DFT results

[r2SCAN+U] W₂MnBa₄LiO₁₂ (space group P3m1, no. 156): cell volume per atom = 14.0 Å3/atom
[r2SCAN+rVV10] RuSn₂Se₆ (space group C2/m, no. 12): cell volume per atom = 23.3 Å3/atom
[r²SCAN] Li3B4O6N (space group Cc): cell volume per atom = 6.8 Å3/atom
[r2SCAN+rVV10] Zr₃Ba₂S₈ (space group C2/m, no. 12): cell volume per atom = 27.4 Å3/atom
[r²SCAN] MoRu₂Sr₄O₁₂ (space group R3̄, no. 148): cell volume per atom = 12.7 Å3/atom
[r2SCAN+U+rVV10] SnPdNi₂O₅ (space group Pm, no. 6): cell volume per atom = 10.8 Å3/atom
[r2SCAN+U+rVV10] delafossite copper gallium oxide: cell volume per atom = 10.8 Å3/atom; vs expt.: volume 11.32 Å³/atom (diffraction)
[r2SCAN+rVV10] Ru₂Hg₂O₇ pyrochlore: cell volume per atom = 12.0 Å3/atom; vs expt.: volume 12.06 Å³/atom (293 K, diffraction)
[PBEsol] NbMnGe (space group P-62m): cell volume per atom = 14.3 Å3/atom; vs expt.: volume 14.94 Å³/atom (diffraction)
[r²SCAN] BeLiP (space group P6₃/mmc, no. 194): cell volume per atom = 14.1 Å3/atom; vs expt.: BeLiP (P4/nmm): volume 13.15 Å³/atom (diffraction)
[r²SCAN] In7Si (space group P21/m): cell volume per atom = 26.0 Å3/atom
[r2SCAN+rVV10] MoHgSe₂ (space group P6̄m2, no. 187): cell volume per atom = 22.2 Å3/atom
[r2SCAN+U] CoMn2O5 (space group P-1): cell volume per atom = 10.1 Å3/atom
[r²SCAN] NbHfBa₂Te₆ (space group Cm, no. 8): cell volume per atom = 35.0 Å3/atom
[r2SCAN+rVV10] MgPdBi2 (space group Cmce): cell volume per atom = 24.4 Å3/atom
[r²SCAN] NbCo₂BaN₃ (space group Cc, no. 9): cell volume per atom = 14.6 Å3/atom
[r²SCAN] Ga₂RuTi₃Ge₃ (space group P2₁/c, no. 14): cell volume per atom = 16.1 Å3/atom
[r²SCAN] AlCaO₂ (space group P2₁/c, no. 14): cell volume per atom = 15.5 Å3/atom
[r²SCAN] Al₅Fe₂Ge₃ (space group P1, no. 1): cell volume per atom = 15.4 Å3/atom
[r2SCAN+rVV10] In2TeS5 (space group P21/c): cell volume per atom = 24.3 Å3/atom
[r²SCAN] YSi₅ (space group P1, no. 1): cell volume per atom = 20.6 Å3/atom
[r2SCAN0] BeF2 (space group Ia-3d): cell volume per atom = 11.5 Å3/atom; vs expt.: BeF2 (P6222): volume 12.43 Å³/atom (diffraction)
[r2SCAN+rVV10] Sn₃CrP₄ (space group P3̄, no. 147): cell volume per atom = 23.0 Å3/atom
[r²SCAN] ordered FeGa₁.₅Al₂.₅ (space group Cm, no. 8): cell volume per atom = 14.9 Å3/atom
[r²SCAN] Ta2CuB2 (space group Cmmm): cell volume per atom = 11.3 Å3/atom
[r²SCAN] InGaO2 (space group I-4m2): cell volume per atom = 15.4 Å3/atom
[r2SCAN+U] nickel sulfate (space group Cmcm, no. 63): cell volume per atom = 10.7 Å3/atom; vs expt.: volume 10.68 Å³/atom (diffraction)
[r²SCAN] ReK₂Cl₂F₄ (space group P1̄, no. 2): cell volume per atom = 20.4 Å3/atom
[r2SCAN+rVV10] VRhS₃ (space group R3̄, no. 148): cell volume per atom = 16.7 Å3/atom
[r²SCAN] SiCN2 (space group Pmn21): cell volume per atom = 8.9 Å3/atom
[r2SCAN+U] Mo₆In₅Fe₄NaO₃₂ (space group P1, no. 1): cell volume per atom = 11.7 Å3/atom
[r2SCAN+U] NiBF₆ (space group P1̄, no. 2): cell volume per atom = 11.3 Å3/atom